Crystal; Symmetry; Method; V/N [Å³/atom]; experiment
cubic yttrium(III) oxide; No. 206; r²SCAN; 15; volume 14.87 Å³/atom (diffraction)